{"formula": "TlMnSbI6", "sg": "P312, trigonal", "case": "(11-20) face, thickness t = 3.8 Å", "xc": "HISS", "magnetic moment [μB/atom]": 0.56}
{"formula": "TaNbCrFe", "sg": "P4mm, tetragonal", "case": "(110) face, thickness t = 6.5 Å", "xc": "HSE06", "magnetic moment [μB/atom]": 0.78}
{"formula": "Mn2Bi3", "case": "(0001)-cut slab, t ≈ 9 Å, outermost Mn atoms replaced with Ti", "xc": "r2SCAN", "remark": "doubtful: the result may owe much to the strain of another method's geometry", "magnetic moment [μB/atom]": 0.58}
{"formula": "Hf4CoAg", "sg": "P4/mmm, tetragonal", "case": "(110) face, thickness t = 8.9 Å", "xc": "PBEsol", "magnetic moment [μB/atom]": 0.00}
{"formula": "FeCo4Pt5", "sg": "Pmmm, orthorhombic", "xc": "r2SCAN-L", "magnetic moment [μB/atom]": 1.23}
{"formula": "Ti2RhNiSb2", "sg": "R3m, rhombohedral", "case": "(11-20) face, thickness t = 4.2 Å", "xc": "PBEsol", "magnetic moment [μB/atom]": 0.17}
{"formula": "BaCoAuP", "sg": "P4/nmm, tetragonal", "case": "(100) face, thickness t = 7.6 Å", "xc": "LDA", "magnetic moment [μB/atom]": 0.00}
{"formula": "GdYPd6In", "sg": "P3m1, trigonal", "xc": "r2SCAN", "magnetic moment [μB/atom]": 0.80}
{"formula": "Mn3Fe4", "sg": "C2/m, monoclinic", "case": "(110) face, thickness t = 7.6 Å", "xc": "PBEsol", "magnetic moment [μB/atom]": 1.64}
{"formula": "CoNi2Pt2", "sg": "C2, monoclinic", "xc": "PBEsol", "magnetic moment [μB/atom]": 0.75}
{"formula": "Fe2Pt4Ni3", "sg": "C2/m", "xc": "r2SCAN", "magnetic moment [μB/atom]": 1.12}
{"formula": "MnCoGe", "sg": "P63/mmc, hexagonal", "case": "(10-10) face, thickness t = 10.4 Å", "xc": "LDA", "magnetic moment [μB/atom]": 1.00}
{"formula": "UCu2As2", "sg": "P-3m1, trigonal", "case": "(11-20) face, thickness t = 4.0 Å", "xc": "rVV10", "magnetic moment [μB/atom]": 0.43}
{"formula": "FeCuAl", "sg": "P4/nmm, tetragonal", "case": "(100) face, thickness t = 7.3 Å", "xc": "r2SCAN", "magnetic moment [μB/atom]": 0.87}
{"formula": "CoNi2Al2", "case": "(10-11)-cut slab, slab thickness of about 9 Å, indexed in the ordered cell, Al atoms nearest the surface replaced with Cu", "xc": "HSE12s", "magnetic moment [μB/atom]": 0.67}
{"formula": "half-Heusler ErPtSb", "xc": "PBEsol", "magnetic moment [μB/atom]": 0.92}
{"formula": "Fe2Rh8Zn2Sn3Pb", "sg": "I4/mmm, tetragonal", "xc": "PBEsol", "magnetic moment [μB/atom]": 0.50}
{"formula": "MnSnSe4", "sg": "C2/m, monoclinic", "case": "freestanding sheet, 1-layer-thick film", "xc": "PBEsol+SOC", "magnetic moment [μB/atom]": 0.48}
{"formula": "Ni3Cu4", "sg": "C2/m, monoclinic", "case": "(001) face, thickness t = 15.6 Å", "xc": "r2SCAN+rVV10", "magnetic moment [μB/atom]": 0.22}
{"formula": "L21 MnFe2Si", "xc": "PBEsol", "magnetic moment [μB/atom]": 0.75, "measured": "saturation moment per atom 0.65 μB (magnetization)"}
{"formula": "EuIn2Ir4Ge4", "sg": "I-42m, tetragonal", "case": "(100) face, thickness t = 10.4 Å", "xc": "PBEsol", "magnetic moment [μB/atom]": 0.64}
{"formula": "ZrMnZn3Cu", "sg": "R3m, rhombohedral", "xc": "r2SCAN", "magnetic moment [μB/atom]": 0.34}
{"formula": "Fe3As", "sg": "P63/mmc, hexagonal", "case": "(0001) face, thickness t = 4.2 Å", "xc": "BEEF-vdW", "magnetic moment [μB/atom]": 1.90}
{"formula": "MnGeSe4", "sg": "P2/m, monoclinic", "case": "freestanding sheet, 1-layer-thick film", "xc": "rVV10", "magnetic moment [μB/atom]": 0.45}
{"formula": "Fe5Pt4Pd", "sg": "P4/mmm", "xc": "r2SCAN", "magnetic moment [μB/atom]": 1.78}
{"formula": "Cu4MnTe2Se2", "sg": "C2, monoclinic", "xc": "r2SCAN", "magnetic moment [μB/atom]": 0.38}
{"formula": "Gd2CoAl4Ge2", "sg": "I4/mmm, tetragonal", "case": "(001) face, thickness t = 9.7 Å", "xc": "PBEsol", "magnetic moment [μB/atom]": 1.56}
{"formula": "PuRu", "sg": "Pm-3m, cubic", "case": "(110) face, thickness t = 14.1 Å", "xc": "r2SCAN", "remark": "doubtful", "magnetic moment [μB/atom]": 2.17}
{"formula": "Mg2MnI6", "sg": "P-31m, trigonal", "case": "freestanding sheet, 1-layer-thick film", "xc": "SCAN+rVV10", "magnetic moment [μB/atom]": 0.56}
{"formula": "Fe6PtNi2", "sg": "C2/m, monoclinic", "xc": "HSE06", "magnetic moment [μB/atom]": 2.19}
{"formula": "MnPt3O8", "sg": "R-3m, rhombohedral", "case": "freestanding sheet, 1-layer-thick film", "xc": "GAM", "remark": "not the ground state", "magnetic moment [μB/atom]": 0.25}
{"formula": "NaSmTe2", "sg": "R-3m, rhombohedral", "xc": "HISS", "magnetic moment [μB/atom]": 1.25}